Computed values

Mg2Hg3Se3Te2 in #160, (0001)-plane biaxial strain: +1.5%
functional: HSE06
volume per atom: 31 Å³ per atom

RbK2LaCl6 in #146, +3% [0001] uniaxial strain
functional: r2SCAN
a: 7.766 angstrom
ρ_calc: 2.345 g/cc
mean nearest-neighbour (NN) spacing: 2.913 angstrom
minimum first-shell coordination distance d_min of Cl: 2.807 angstrom
maximum distance from Cl to its first-shell neighbors: 3.235 angstrom
mean transverse normal strain: -0.887 %

Rb2SnHg2Te4 in #12
functional: PBEsol
remark: without LO-TO splitting
maximum zone-center phonon frequency (no LO-TO splitting): 140 cm⁻¹

Zn2SeTe in P4/mmm
functional: LDA
electronic density of states near the Fermi level (within about 0.2 eV): 0.395 states/eV per atom
average Fermi velocity: 5.834 10⁵ m/s

Cr2RhAu5 in #139
functional: rVV10
electronic density of states near the Fermi level (within about 0.2 eV): 0.685 states/eV per atom
spin polarization near the Fermi level: 74.65 %
largest local spin magnetic moment μ_spin: 3.577 μB

PdInSn in #186
functional: PBEsol
stiffness matrix element C33: 95.43 GPa
stiffness matrix element C44: 30.79 GPa
direction-averaged ω_p: 6.528 eV
ħω_p,ab: 6.998 eV
Drude plasma frequency for light polarized along c: 5.467 eV
ρ_0λ averaged over transport directions: 11.80 10⁻¹⁶ Ω m²

TaWS3Te in #156, +2% [1-100] uniaxial strain
functional: r²SCAN+D3(BJ)
mean transverse normal strain: -0.356 %

tetragonal PtS, (110)-plane biaxial strain: -0.8%
functional: optB86b-vdW
volume per atom: 19 Å³ per atom
experiment: unstrained PtS (P42/mmc): volume 18.36 Å³/atom (diffraction)

RbBiTe2 in #166
functional: HSE06
calculated energy band gap: 1.6 eV

Au2Ga2SSe3 in C2
functional: optPBE-vdW
volume per atom: 25 Å³ per atom

MgAgZn in #187
functional: HSE06
Debye temperature from elastic constants: 292.4 K

SnPt2S4Se2 in #156, +3% [1-100] uniaxial strain
functional: r²SCAN+D3(BJ)
volume per atom: 21 Å³ per atom

AlB2-type HfB2 in #191, -3% [11-20] uniaxial strain
functional: TM
volume per atom: 10 Å³ per atom
experiment: unstrained HfB2 (P6/mmm): volume 9.90 Å³/atom (diffraction)

Zn4In3HgAl4 in #107
functional: optPBE-vdW
heat of formation: 0.1 eV/atom

C2H3HgClN in #11
functional: r²SCAN+D3(BJ)
ρ_calc: 4.162 g/cc
mean nearest-neighbour (NN) spacing: 1.440 angstrom
mean first-shell distance at the Hg site: 2.337 angstrom

VTaCB in #187, at the lattice parameters of VTaCN
functional: r2SCAN
ρλ perpendicular to the c-axis: 19.42 10⁻¹⁶ Ω m²
ρ_0λ along c: 9.846 10⁻¹⁶ Ω m²

V2Ir3Si in #123
functional: SevenNet-l3i5 (machine-learned potential)
bulk modulus B: 313 GPa

Sm2O2S in P-3m1
functional: mTASK
electronic density of states near the Fermi level (within about 0.2 eV): 0.583 states/eV per atom
spin polarization near the Fermi level: 100 %
largest local spin magnetic moment μ_spin: 4.982 μB

MgSO4 in #82
functional: PBEsol
ρ_calc: 1.927 g/cc
mean nearest-neighbour (NN) spacing: 1.557 angstrom
a: 5.216 angstrom
cell length c: 7.624 angstrom
mean distance between the magnesium site and the 4 closest atoms: 1.939 angstrom
experiment: MgSO4 (phase not stated): density 2.96 g/cm³

BaAuP in #194
functional: HSE06
volume per atom: 26 Å³ per atom

Cs2SnPbSb2 in #6
functional: optB86b-vdW
volume per atom: 42 Å³ per atom

Zr2CSn in #166
functional: HSE06
remark: without LO-TO splitting
maximum zone-center phonon frequency (no LO-TO splitting): 581 cm⁻¹

Ba2SnS4 in #40
functional: r2SCAN
volume per atom: 31 Å³ per atom
experiment: Ba2SnS4 (Pna21): volume 29.54 Å³/atom (diffraction)

GaNbO4 in #12, (010)-plane biaxial strain: +4.5%
functional: r2SCAN
volume per atom: 13 Å³ per atom
experiment: unstrained GaNbO4 (C2): volume 12.59 Å³/atom (diffraction)

K2HgSnSe4 in #121, (001)-plane biaxial strain: +1.5%
functional: r²SCANh
volume per atom: 30 Å³ per atom
experiment: unstrained K2HgSnSe4 (I-42m): volume 28.27 Å³/atom (diffraction)

2H-YCuO2 in P63/mmc, +0.8% biaxial strain in the (10-10) plane
functional: r2SCAN
minimum optical phonon frequency ω_min at the Γ point (imaginary modes negative): 40.29 cm⁻¹
κ_l,avg (300 K): 22.66 W/(m K)
κ_L (⊥ c, 300 K): 19.08 W/(m K)
lattice thermal conductivity in the c direction at 300 K: 29.84 W/(m K)
isotopically pure lattice thermal conductivity κ_pure at 300 K, averaged over x, y and z: 23.06 W/(m K)

Ga2Al3P5 in #119, 3 GPa
functional: GFN1-xTB (tight binding)
minimum optical phonon frequency ω_min at the Γ point (imaginary modes negative): 78.57 cm⁻¹

Mo5Si in #65
functional: WC
remark: doubtful: it includes the strain energy of another functional's geometry
heat of formation: -0.1 eV/atom

SrAuCuSi2 in #119
functional: PET-OMAD-S (machine-learned potential)
heat of formation: -0.5 eV/atom

ScZn2Al in #123, at the lattice parameters of ScZn2Ga
functional: PBEsol
electronic density of states near the Fermi level (within about 0.2 eV): 0.619 states/eV per atom
average Fermi velocity: 5.324 10⁵ m/s
direction-averaged ω_p: 6.069 eV
ħω_p,ab: 6.040 eV
Drude plasma frequency for light polarized along c: 6.128 eV
ρ_0λ averaged over transport directions: 8.814 10⁻¹⁶ Ω m²

monoclinic AlNbO4 in C2/m
functional: r2SCAN
heat of formation: -3.2 eV/atom

KLa2NbO6 in #12, (001)-plane biaxial strain: +2%
functional: HSEsol
volume per atom: 16 Å³ per atom